formula	symmetry	functional	remark	result	expt.
Ta₃PtB₄	No. 47	PET-OMat-S (machine-learned potential)	-	Voigt–Reuss–Hill shear modulus 121.5 GPa; polycrystalline Young's modulus (Hill) 316.4 GPa; ν_VRH 0.302; longitudinal sound speed in the polycrystalline material 5.421 km s⁻¹; S-wave velocity of the polycrystalline material 2.888 km s⁻¹; Θ_D (elastic) 430.2 K	-
IrNiCu4	P4/mmm	SevenNet-l3i5 (machine-learned potential)	-	Voigt–Reuss–Hill shear modulus 53.57 GPa; polycrystalline Young's modulus (Hill) 146.1 GPa; elastic stiffness c11 296.3 GPa; elastic stiffness c12 115.1 GPa; elastic stiffness c13 160.7 GPa; elastic stiffness c33 179.5 GPa	-
NaLi₃Sr₂Se₄	No. 8	PET-MAD-S 1.6 (machine-learned potential)	-	Voigt–Reuss–Hill shear modulus 23.01 GPa; polycrystalline Young's modulus (Hill) 57.28 GPa; maximum zone-centre phonon frequency ω_max of the modelled cell 348.0 1/cm; enthalpy of mixing ΔH_mix from the P3̄m1 end members Li₂SrSe₂ and Na₂SrSe₂ 16.77 meV per atom; ν_VRH 0.244; longitudinal sound speed in the polycrystalline material 4.325 km s⁻¹	-
NiLa₃O	No. 221	SevenNet-l3i5 (machine-learned potential)	-	Voigt–Reuss–Hill shear modulus 13.08 GPa; polycrystalline Young's modulus (Hill) 35.89 GPa; elastic stiffness c11 74.80 GPa; elastic stiffness c12 32.49 GPa; elastic stiffness c44 9.39 GPa; ν_VRH 0.372	-
Ti₃MoC₂N₂	No. 65	MACE-MPA-0 (machine-learned potential)	-	Voigt–Reuss–Hill shear modulus 187.7 GPa; polycrystalline Young's modulus (Hill) 468.1 GPa; ν_VRH 0.247; longitudinal sound speed in the polycrystalline material 9.549 km s⁻¹; S-wave velocity of the polycrystalline material 5.534 km s⁻¹; Θ_D (elastic) 852.2 K	-
FeNi4	Immm	EAM (force field)	-	Voigt–Reuss–Hill shear modulus 110.9 GPa; polycrystalline Young's modulus (Hill) 286.2 GPa; ν_VRH 0.290; longitudinal sound speed in the polycrystalline material 6.420 km s⁻¹; S-wave velocity of the polycrystalline material 3.489 km s⁻¹; Θ_D (elastic) 527.6 K	-
KAgSnCl6	P312	DFT-PBEsol	-	Voigt–Reuss–Hill shear modulus 4.80 GPa; polycrystalline Young's modulus (Hill) 12.99 GPa; elastic stiffness c11 29.69 GPa; elastic stiffness c12 19.31 GPa; elastic stiffness c13 9.96 GPa	-
Ru₄NiRh₃P₄	No. 215	DFT-PBEsol	-	Voigt–Reuss–Hill shear modulus 78.32 GPa; polycrystalline Young's modulus (Hill) 213.2 GPa; elastic stiffness c11 481.5 GPa; elastic stiffness c12 143.7 GPa; elastic stiffness c44 44.11 GPa; ν_VRH 0.361	-
Sb2SiO5	Cmc21	DFT-PBEsol	-	Voigt–Reuss–Hill shear modulus 40.75 GPa; polycrystalline Young's modulus (Hill) 104.1 GPa; maximum zone-centre phonon frequency ω_max of the modelled cell 1037 1/cm; ν_VRH 0.277; longitudinal sound speed in the polycrystalline material 4.931 km s⁻¹; S-wave velocity of the polycrystalline material 2.736 km s⁻¹	-
KNaAg2Se2	P-3m1	PET-MAD-S 1.6 (machine-learned potential)	-	Voigt–Reuss–Hill shear modulus 15.57 GPa; polycrystalline Young's modulus (Hill) 40.29 GPa; elastic stiffness c11 82.48 GPa; elastic stiffness c12 41.57 GPa; elastic stiffness c13 16.37 GPa; elastic stiffness c33 30.32 GPa	-
LaCu₂BiO₂Se₂	No. 99	DFT (LDA)	-	Voigt–Reuss–Hill shear modulus 29.20 GPa; polycrystalline Young's modulus (Hill) 79.04 GPa; elastic stiffness c11 171.6 GPa; elastic stiffness c12 59.77 GPa; elastic stiffness c13 65.31 GPa; elastic stiffness c33 105.6 GPa	-
Mg₂ZnC₃N₆	No. 12	PET-OMat-S (machine-learned potential)	-	Voigt–Reuss–Hill shear modulus 29.24 GPa; polycrystalline Young's modulus (Hill) 79.42 GPa; maximum zone-centre phonon frequency ω_max of the modelled cell 2098 1/cm; enthalpy of mixing ΔH_mix from the R3̄m end members MgCN₂ and ZnCN₂ -0.124 meV per atom; ν_VRH 0.358; longitudinal sound speed in the polycrystalline material 6.743 km s⁻¹	-
Mg₂CdTi₃Ru₃Ir₃	No. 44	MACE-MPA-0 (machine-learned potential)	-	Voigt–Reuss–Hill shear modulus 72.15 GPa; polycrystalline Young's modulus (Hill) 191.7 GPa; maximum zone-centre phonon frequency ω_max of the modelled cell 321.4 1/cm; enthalpy of mixing ΔH_mix from the F4̄3m end members MgTiRuIr and CdTiRuIr -8.317 meV per atom; ν_VRH 0.328; longitudinal sound speed in the polycrystalline material 5.108 km s⁻¹	-
RuAl₂	No. 70	DFT-PBEsol	-	Voigt–Reuss–Hill shear modulus 110.0 GPa; polycrystalline Young's modulus (Hill) 274.2 GPa; ν_VRH 0.246; longitudinal sound speed in the polycrystalline material 7.224 km s⁻¹; S-wave velocity of the polycrystalline material 4.191 km s⁻¹; Θ_D (elastic) 578.6 K	Debye temperature = 520 K (orthorhombic TiSi2 type, ceramic, from elastic constants, ultrasonic pulse echo)
YLu3Ni4Sb4	P-43m	DFT-PBEsol	-	Voigt–Reuss–Hill shear modulus 66.68 GPa; polycrystalline Young's modulus (Hill) 165.4 GPa; maximum zone-centre phonon frequency ω_max of the modelled cell 219.2 1/cm; enthalpy of mixing ΔH_mix from the F4̄3m end members YNiSb and LuNiSb 1.956 meV per atom; ν_VRH 0.240; longitudinal sound speed in the polycrystalline material 4.579 km s⁻¹	-
Mg₂Y₃In	No. 164	PET-OMAD-S (machine-learned potential)	-	Voigt–Reuss–Hill shear modulus 20.47 GPa; polycrystalline Young's modulus (Hill) 53.51 GPa; elastic stiffness c11 92.43 GPa; elastic stiffness c12 29.83 GPa; elastic stiffness c13 16.96 GPa; elastic stiffness c33 104.3 GPa	-
CaWSe₄	No. 88	PET-OMAD-S (machine-learned potential)	-	Voigt–Reuss–Hill shear modulus 11.40 GPa; polycrystalline Young's modulus (Hill) 30.97 GPa; elastic stiffness c11 61.26 GPa; elastic stiffness c12 29.90 GPa; elastic stiffness c13 28.26 GPa; elastic stiffness c33 41.09 GPa	-
KCO₃	No. 167	SevenNet-0 (machine-learned potential)	-	Voigt–Reuss–Hill shear modulus 6.28 GPa; polycrystalline Young's modulus (Hill) 16.88 GPa; elastic stiffness c11 32.76 GPa; elastic stiffness c12 15.36 GPa; elastic stiffness c13 14.82 GPa; elastic stiffness c33 17.25 GPa	-
CaLaRuCu	No. 38	DFT-HSE06	-	Voigt–Reuss–Hill shear modulus 21.51 GPa; polycrystalline Young's modulus (Hill) 56.89 GPa; ν_VRH 0.323; longitudinal sound speed in the polycrystalline material 3.679 km s⁻¹; S-wave velocity of the polycrystalline material 1.882 km s⁻¹; Θ_D (elastic) 219.2 K	-
Hf₂MnVPt₄	No. 65	PET-OMat-S (machine-learned potential)	-	Voigt–Reuss–Hill shear modulus 69.41 GPa; polycrystalline Young's modulus (Hill) 179.8 GPa; ν_VRH 0.295; longitudinal sound speed in the polycrystalline material 3.854 km s⁻¹; S-wave velocity of the polycrystalline material 2.078 km s⁻¹; Θ_D (elastic) 273.8 K	-
CsKHfF₆	No. 149	DFT-PBEsol	-	Voigt–Reuss–Hill shear modulus 6.82 GPa; polycrystalline Young's modulus (Hill) 17.94 GPa; elastic stiffness c11 34.51 GPa; elastic stiffness c12 21.09 GPa; elastic stiffness c13 10.34 GPa	-
Sn₂Ge₃S₂Te₃	No. 8	PET-MAD-S 1.6 (machine-learned potential)	-	Voigt–Reuss–Hill shear modulus 18.01 GPa; polycrystalline Young's modulus (Hill) 44.34 GPa; ν_VRH 0.231; longitudinal sound speed in the polycrystalline material 3.063 km s⁻¹; S-wave velocity of the polycrystalline material 1.811 km s⁻¹; Θ_D (elastic) 198.4 K	-
Ba₂P	No. 139	PET-MAD-S 1.6 (machine-learned potential)	-	Voigt–Reuss–Hill shear modulus 19.44 GPa; polycrystalline Young's modulus (Hill) 48.66 GPa; elastic stiffness c11 59.65 GPa; elastic stiffness c12 9.60 GPa; elastic stiffness c13 20.02 GPa; elastic stiffness c33 82.39 GPa	-
antifluorite Mg₂Ge	No. 225	DFT-PBEsol	-	Voigt–Reuss–Hill shear modulus 43.18 GPa; polycrystalline Young's modulus (Hill) 101.9 GPa; elastic stiffness c11 112.4 GPa; elastic stiffness c12 23.44 GPa; elastic stiffness c44 42.34 GPa; ν_VRH 0.180	shear modulus = 46.8 GPa (Voigt average from measured stiffnesses), C11 = 117.9 GPa (sound velocities), C12 = 23 GPa (single crystal, 298 K, adiabatic), C44 = 47 GPa (single crystal, 298 K, adiabatic)
Co4Al3Ge	Pmmm	PET-OMat-S (machine-learned potential)	-	Voigt–Reuss–Hill shear modulus 66.94 GPa; polycrystalline Young's modulus (Hill) 177.6 GPa; ν_VRH 0.326; longitudinal sound speed in the polycrystalline material 6.139 km s⁻¹; S-wave velocity of the polycrystalline material 3.118 km s⁻¹; Θ_D (elastic) 457.8 K	-
CdMn₂ZrO₆	No. 146	DFT-PBEsol	-	Voigt–Reuss–Hill shear modulus 55.85 GPa; polycrystalline Young's modulus (Hill) 150.1 GPa; elastic stiffness c11 292.9 GPa; elastic stiffness c12 167.1 GPa; elastic stiffness c13 110.2 GPa; elastic stiffness c33 171.4 GPa	-
LaCuGaAl₂	No. 44	MACE-MPA-0 (machine-learned potential)	-	Voigt–Reuss–Hill shear modulus 47.61 GPa; polycrystalline Young's modulus (Hill) 118.1 GPa; ν_VRH 0.240; longitudinal sound speed in the polycrystalline material 5.023 km s⁻¹; S-wave velocity of the polycrystalline material 2.938 km s⁻¹; Θ_D (elastic) 359.5 K	-
Zn₃Hg₃Se₅Te	No. 156	DFT-PBEsol	-	Voigt–Reuss–Hill shear modulus 18.18 GPa; polycrystalline Young's modulus (Hill) 49.00 GPa; elastic stiffness c11 78.22 GPa; elastic stiffness c12 38.47 GPa; elastic stiffness c13 38.23 GPa; elastic stiffness c33 97.60 GPa	-
Ge₃PbC₄	No. 187	rev-vdW-DF2	-	Voigt–Reuss–Hill shear modulus 32.88 GPa; polycrystalline Young's modulus (Hill) 84.51 GPa; elastic stiffness c11 322.9 GPa; elastic stiffness c12 146.3 GPa; elastic stiffness c13 3.79 GPa; elastic stiffness c33 24.26 GPa	-
Sc3Ni2Zn	P4/mmm	PET-OMat-S (machine-learned potential)	-	Voigt–Reuss–Hill shear modulus 40.29 GPa; polycrystalline Young's modulus (Hill) 105.4 GPa; elastic stiffness c11 137.9 GPa; elastic stiffness c12 70.72 GPa; elastic stiffness c13 71.79 GPa; elastic stiffness c33 120.1 GPa	-
InAl₃AsSb₃	No. 156	PET-MAD-S 1.6 (machine-learned potential)	-	Voigt–Reuss–Hill shear modulus 26.49 GPa; polycrystalline Young's modulus (Hill) 68.03 GPa; elastic stiffness c11 89.22 GPa; elastic stiffness c12 36.10 GPa; elastic stiffness c13 28.35 GPa; elastic stiffness c33 109.3 GPa	-
Mn2InGa2	Cmmm	DFT-r2SCAN	not the ground state; doubtful	Voigt–Reuss–Hill shear modulus 26.63 GPa; polycrystalline Young's modulus (Hill) 70.57 GPa; ν_VRH 0.325; longitudinal sound speed in the polycrystalline material 3.793 km s⁻¹; S-wave velocity of the polycrystalline material 1.930 km s⁻¹; Θ_D (elastic) 250.8 K	-